{"formula": "Ba2YNbO6", "sg": "Fm-3m", "case": "+1.5% biaxial strain in the (001) plane, other dimensions held", "xc": "DFT (LDA)", "calculated smallest direct gap [eV]": 2.703, "measured": "unstrained Ba2YNbO6 (Fm-3m): band gap = 3.8 eV (powder, diffuse reflectance)"}
{"formula": "Ni", "sg": "Fm-3m, #225", "case": "-1.5% strain applied along the [110] axis", "xc": "RPBE", "volume [Å³ per atom]": 11.2, "measured": "unstrained Ni (Fm-3m): volume = 10.94 Å³/atom (293 K, diffraction)"}
{"formula": "ScGaN2", "sg": "R-3m", "xc": "DFT-PBE", "bulk modulus [GPa]": 201}
{"formula": "Zn3InGaO6", "sg": "R3m", "case": "+2.4% uniaxial strain along [1-100]", "xc": "PET-OMat-S+D3(BJ) (machine-learned potential)", "energy relative to the unstrained cell [meV/atom]": 2.951, "uniaxial stress, positive in tension [GPa]": 3.326}
{"formula": "GaAl3O6", "sg": "R3, #146", "xc": "PET-MAD-S 1.6 (machine-learned potential)", "volume [Å³ per atom]": 8.8}
{"formula": "Ta3SbO10", "sg": "Pmm2, #25", "xc": "RPBE", "volume [Å³ per atom]": 14.5}
{"formula": "FeGeSi", "sg": "Ima2, #46", "case": "ferromagnetic (001) planes stacked antiferromagnetically", "xc": "DFT (LDA)", "density of states within about 0.4 eV of the Fermi level [states/eV per atom]": 0.510, "largest spin moment on one atom [μB]": 1.072}
{"formula": "CdHgPCl", "sg": "Pmm2, #25", "xc": "DFT-PBE", "electron effective mass [electron masses]": 0.18}
{"formula": "PtNi3Al4", "sg": "P4/mmm", "case": "+2.4% biaxial strain in the (001) plane, other dimensions held", "xc": "DFT-PBEsol", "density of states at the Fermi level [states/eV per atom]": 0.426}
{"formula": "hexagonal ZnS", "xc": "PET-OMAD-S (machine-learned potential)", "volume [Å³ per atom]": 19.2, "measured": "volume = 19.81 Å³/atom (diffraction)"}
{"formula": "Au", "sg": "Fm-3m, #225", "case": "at a pressure of 4 GPa", "xc": "DFT-PBEsol", "lattice constant a [Å]": 4.053, "density [g/cm³]": 19.65, "mean distance to the nearest neighbour [Å]": 2.866, "shortest distance from Au to its first shell of neighbours [Å]": 2.866, "longest distance from Au to its first shell of neighbours [Å]": 2.866, "change in volume [%]": -2.110, "measured": "Au (Fm-3m) at ambient pressure: density = 19.32 g/cm³ (cast); Au (fcc, Fm-3m) at ambient pressure: a = 4.08 Å"}
{"formula": "GeSnSi4N8", "sg": "P1, #1", "case": "uniaxially strained by +2.4% along [100], zero transverse strain", "xc": "GFN1-xTB (tight binding)", "remark": "doubtful", "hole mass (harmonic mean over directions) [m_e]": 3.033}
{"formula": "Sr2RuNbO6", "sg": "P4/mmm, #123", "xc": "DFT-PBE", "magnetic moment [μB per atom]": 0.05}
{"formula": "IrCo2Si6", "sg": "P-3m1, #164", "xc": "SevenNet-l3i5 (machine-learned potential)", "volume [Å³ per atom]": 13.6}
{"formula": "gamma-Ge3N4", "xc": "DFT-PBEsol", "volume [Å³ per atom]": 10.0}
{"formula": "Y2AlN3", "sg": "Immm, #71", "xc": "DFT (LDA)", "calculated smallest direct gap [eV]": 0.950}
{"formula": "Co4GeSi3", "sg": "R3, #146", "case": "at a pressure of 16 GPa", "xc": "DFT (LDA)", "lattice constant a [Å]": 6.096, "lattice constant c [Å]": 7.515, "density [g/cm³]": 8.087, "mean distance to the nearest neighbour [Å]": 2.265, "shortest distance from Co to its first shell of neighbours [Å]": 2.255, "longest distance from Co to its first shell of neighbours [Å]": 2.687}
{"formula": "ThB12", "sg": "Fm-3m, #225", "case": "at a pressure of 2.5 GPa", "xc": "r²SCAN+rVV10", "density of states within about 0.4 eV of the Fermi level [states/eV per atom]": 0.121}
{"formula": "RbVCrO6", "sg": "Imma, #74", "xc": "DFT (LDA)", "volume [Å³ per atom]": 12.5}
{"formula": "LiGeNO", "sg": "Pca21, #29", "xc": "PBE+D3(BJ)", "formation energy [eV per atom]": -1.24}
{"formula": "Ti8Al4CN3", "sg": "P2/m, #10", "case": "+1% (001) biaxial strain", "xc": "DFT-PBEsol", "remark": "doubtful: the average over energy may be far from the value at the Fermi level itself, and can even change the other way", "density of states within about 0.4 eV of the Fermi level [states/eV per atom]": 0.445}
{"formula": "HfZrSe4", "sg": "P4/nbm, #125", "xc": "MACE-MPA-0 (machine-learned potential)", "volume [Å³ per atom]": 24.2}
{"formula": "Zn2SSe", "sg": "P-4m2", "xc": "Stillinger-Weber (force field)", "volume [Å³ per atom]": 21.5}
{"formula": "NbMo", "sg": "Cmmm, #65", "case": "[010]–[100] shear strain: +0.75%", "xc": "DFT-PBE", "remark": "without LO-TO splitting", "highest zone-center phonon [cm⁻¹]": 240}